| Compound | Symmetry | System | measured | Method | Remark | Result |
|---|---|---|---|---|---|---|
| ordered CoGa₀.₂₅Al₀.₇₅ | Pmmm | - | - | r2SCAN + spin-orbit coupling | - | magnetic anisotropy energy density 0.13 MJ/m³; MCA energy 0.018 meV per magnetic atom |
| Sc₂MgIr₄Al | P4/mmm | - | - | r2SCAN | - | zz component of the Ir electric-field-gradient tensor in its principal axis system -2.94 ×10²¹ V/m²; EFG asymmetry (Ir) 0.76 |
| Sr₂Ag₂ZrS₅ | C2/m | holes | - | r2SCAN + spin-orbit coupling | The undoped crystal's own electrons and holes change the coefficient by 10 μV/K or more up to 10¹⁸ per cm³ at 600 K and up to 10¹⁹ at 900 K, and the second set's often at heavier doping and lower temperature too. Those values, of which some even have their sign reversed, hang on the gap, and on giving electrons and holes the same relaxation time. r2SCAN usually makes a gap too narrow. HSE06 gives these bands a gap of 1.16 eV | thermopower S with 1e+18 carriers/cm³ at 900 K -20 uV/K |
| Cs₃Y(PO₄)₂ | P2₁ | vanadium substituting for yttrium, site 2a at 0.16 0.15 0.66, in the growth that favours it most | - | r2SCAN with HSE06 band edges | - | defect formation enthalpy with the Fermi energy at midgap 0.00 eV |
| SrAgP | P6₃/mmc | - | - | GW (G0W0 from r2SCAN) | - | theoretical smallest direct band-gap energy Eg,dir 0.95 eV; theoretical band gap with SOC 0.94 eV; theoretical lowest direct energy gap with spin–orbit effects 0.94 eV |
| PdPt₃Ga₄ | R3 | - | - | r2SCAN | - | zz component of the Pt electric-field-gradient tensor in its principal axis system 1.41 ×10²¹ V/m²; EFG asymmetry (Pt) 0.76 |
| SrPdPtGe₂ | I4̄m2 | - | - | r2SCAN | - | zz component of the Pt electric-field-gradient tensor in its principal axis system 1.77 ×10²¹ V/m²; EFG asymmetry (Pt) 0.00 |
| ErBiGeO₅ | Pbca | - | - | HSE06 | 4f levels left out | theoretical band gap with SOC 4.50 eV; theoretical lowest direct energy gap with spin–orbit effects 4.56 eV |
| KI₂ | I4/mmm | - | - | r2SCAN+rVV10 shifted to the HSE06 gap | - | real refractive index (589 nm) 3.80 |
| LaOBr | P4/nmm | on the r2SCAN structure | optical gap = 5.35 eV (powder, diffuse reflectance edge) | G0W0 from r2SCAN | - | theoretical smallest direct band-gap energy Eg,dir 6.20 eV |
| LaIrGeN | P4/nmm | - | - | r2SCAN | - | magnitude of the Ir quadrupole coupling constant 235 MHz; position of the highest-frequency peak in the iridium NQR spectrum 117 MHz; zz component of the Ge electric-field-gradient tensor in its principal axis system -0.06 ×10²¹ V/m²; magnitude of the Ge quadrupole coupling constant 0.265 MHz; position of the highest-frequency peak in the germanium NQR spectrum 0.044 MHz |
| Ba3Al(BO3)3 | R-3 | Si on B's site, in the growth that favours it most | - | r2SCAN with HSE06 band edges | - | defect formation enthalpy with the Fermi energy at midgap 0.56 eV |